Within HSE06, GaIrRuMg [F-43m] (remark: without LO-TO splitting) is found to have a highest optical phonon frequency at Γ of 344 cm^-1.
Within PET-OMAD-S (machine-learned potential), AgSO4 [P-1] (+1.5% biaxial strain parallel to (010)) (remark: without LO-TO splitting) is found to have a highest optical phonon frequency at Γ of 1071 cm^-1. When unstrained AgSO4 (beta, monoclinic CuSO4-related, P21/c) is measured, the highest zone-centre phonon is 1184 cm⁻¹ (powder, Raman spectroscopy).
Within PBEsol, Au2KRbSeS [Amm2] (+1% biaxial strain parallel to (001)) (remark: without LO-TO splitting) is found to have a highest optical phonon frequency at Γ of 327 cm^-1.
Within r2SCAN, InAuSc2 [P4/mmm] (pressurized to 1 GPa) (remark: doubtful: differences from other cells or methods may come from unequal k-meshes, smearings or other settings; without LO-TO splitting) is found to have a highest optical phonon frequency at Γ of 237 cm^-1.
Within HSE06, Zn2SSe [I-42d] (+1% biaxial (110) strain at constant perpendicular cell length) (remark: without LO-TO splitting) is found to have a highest optical phonon frequency at Γ of 297 cm^-1.
FeNaS3 [R-3] (+2% biaxial (0001) strain at constant perpendicular cell length) was studied in PET-MAD-S 1.6 (machine-learned potential) (remark: doubtful: it relaxed to a cell whose proportions differ from the given one's by over 8%; without LO-TO splitting), where its highest optical phonon frequency at Γ equals 382 cm^-1.
Within r2SCAN, NiCo4 [Immm] (remark: without LO-TO splitting) is found to have a highest optical phonon frequency at Γ of 255 cm^-1.
Zn2Cd3Se2Te3 [R3m] (-1.5% biaxial strain parallel to (0001)) was studied in PBEsol (remark: without LO-TO splitting), where its highest optical phonon frequency at Γ equals 221 cm^-1.
Within PBEsol, BaMgS2O8 [R-3] (+1.2% biaxial strain in the (10-10) plane) (remark: without LO-TO splitting) is found to have a highest optical phonon frequency at Γ of 1138 cm^-1.
PtTe [R-3m] (uniaxial strain ε = -1.2% along [1-100]) was studied in rev-vdW-DF2 (remark: without LO-TO splitting), where its highest optical phonon frequency at Γ equals 172 cm^-1. As measured, PtTe (R-3m) has a highest zone-centre phonon of 185.1 cm⁻¹ (film, Raman).
Mg2CdZnO4 [Pmmm] was studied in PBEsol (remark: without LO-TO splitting), where its highest optical phonon frequency at Γ equals 544 cm^-1.
GaInSbP [P4/nmm] was studied in PBEsol (remark: without LO-TO splitting), where its highest optical phonon frequency at Γ equals 208 cm^-1.
Within r2SCAN, Ga4NP2Sb [R3m] (constrained to the Ga4NP2As lattice) (remark: without LO-TO splitting) is found to have a highest optical phonon frequency at Γ of 657 cm^-1.
Within r2SCAN+D3(BJ), H4GeNCl3 [R3] (pressurized to 1 GPa) (remark: without LO-TO splitting) is found to have a highest optical phonon frequency at Γ of 3411 cm^-1.
Within LDA, PSeCl [P3m1] (remark: without LO-TO splitting) is found to have a highest optical phonon frequency at Γ of 392 cm^-1.
Within PBEsol, CoRhCaP2 [I-4m2] (remark: without LO-TO splitting) is found to have a highest optical phonon frequency at Γ of 374 cm^-1.